{"formula": "Ga5P4Sb", "sg": "Cm, No. 8", "xc": "r2SCAN meta-GGA", "ΔHf [eV/atom]": -0.4}
{"formula": "Zr4W", "sg": "I4/m", "xc": "PET-OMat-S (machine-learned potential)", "ΔHf [eV/atom]": 0.1}
{"formula": "cesium lead thallium chloride CsPbTlCl6", "sg": "P312, No. 149", "xc": "MACE-MPA-0 (machine-learned potential)", "ΔHf [eV/atom]": -1.3}
{"formula": "yttrium oxide Y4O", "sg": "Pm-3m, No. 221", "xc": "DFT-LDA", "ΔHf [eV/atom]": -1.3}
{"formula": "Mg2BiSbO6", "sg": "R-3, No. 148", "xc": "r2SCAN meta-GGA", "ΔHf [eV/atom]": -2.0}
{"formula": "sodium lanthanum actinium telluride Na3La2AcTe6", "sg": "C2/m, No. 12", "xc": "PET-OMat-S (machine-learned potential)", "ΔHf [eV/atom]": -1.4}
{"formula": "ZnIn2Se4 (zinc indium selenide)", "sg": "R3m, No. 160", "xc": "vdW-DF-cx", "ΔHf [eV/atom]": -0.5}
{"formula": "La4RuCu intermetallic", "sg": "Cmmm, No. 65", "xc": "vdW-DF", "ΔHf [eV/atom]": -0.1}
{"formula": "LaAl3", "sg": "Pmmn", "lab value": "LaAl3 (P63/mmc): formation enthalpy -176 kJ/mol (powder, direct calorimetry)", "xc": "PET-OMAD-S (machine-learned potential)", "ΔHf [eV/atom]": -0.3}
{"formula": "TiCuPt", "sg": "P63/mmc", "xc": "OFR2", "remark": "doubtful: it includes the strain energy of another functional's geometry", "ΔHf [eV/atom]": -0.6}
{"formula": "KPtO6I", "sg": "P312, No. 149", "xc": "DFT (PBEsol)", "ΔHf [eV/atom]": -0.8}
{"formula": "MgZr3Pt2AuAl2", "sg": "Amm2, No. 38", "xc": "HSE06 hybrid DFT", "ΔHf [eV/atom]": -0.9}
{"formula": "BaSr3Zn2As2Sb2", "sg": "Pm, No. 6", "xc": "DFT (PBEsol)", "ΔHf [eV/atom]": -0.9}
{"formula": "Y6C3SeS2", "sg": "C2/m, No. 12", "xc": "SevenNet-l3i5 (machine-learned potential)", "ΔHf [eV/atom]": -1.3}
{"formula": "Sn3Ge3SeS3Te2", "sg": "Cm", "xc": "DFT-LDA", "remark": "doubtful: it includes the strain energy of another functional's geometry", "ΔHf [eV/atom]": -0.3}
{"formula": "BiSbTe3", "sg": "Pmn2_1, No. 31", "xc": "r2SCAN+D4", "ΔHf [eV/atom]": -0.2}
{"formula": "tungsten molybdenum sulfide WMoS4", "sg": "Amm2, No. 38", "xc": "r2SCAN+rVV10", "remark": "doubtful: it includes the strain energy of another functional's geometry", "ΔHf [eV/atom]": -1.0}
{"formula": "hafnium vanadium nitride HfV2N", "sg": "P4/nmm, No. 129", "xc": "HSE06 hybrid DFT", "ΔHf [eV/atom]": -0.9}
{"formula": "magnesium mercury zinc telluride Mg2HgZn3Te6", "sg": "P3m1, No. 156", "xc": "r2SCAN-L", "remark": "doubtful: it includes the strain energy of another functional's geometry", "ΔHf [eV/atom]": -0.6}
{"formula": "V7Ir intermetallic", "sg": "I4/mmm, No. 139", "xc": "HSE06 hybrid DFT", "ΔHf [eV/atom]": -0.4}
{"formula": "chalcopyrite copper gallium selenide", "sg": "I-42d, No. 122", "lab value": "formation enthalpy -316.6 kJ/mol", "xc": "PET-OMAD-S (machine-learned potential)", "ΔHf [eV/atom]": -0.5}
{"formula": "indium selenide InSe3", "sg": "P1, No. 1", "xc": "optB86b-vdW", "remark": "doubtful: it includes the strain energy of another functional's geometry", "ΔHf [eV/atom]": -0.2}
{"formula": "L12 Pt3In", "xc": "DFT-LDA", "ΔHf [eV/atom]": -0.4}
{"formula": "Na2ZrSe3", "sg": "C2/m", "xc": "DFT-LDA", "remark": "doubtful: it includes the strain energy of another functional's geometry", "ΔHf [eV/atom]": -1.3}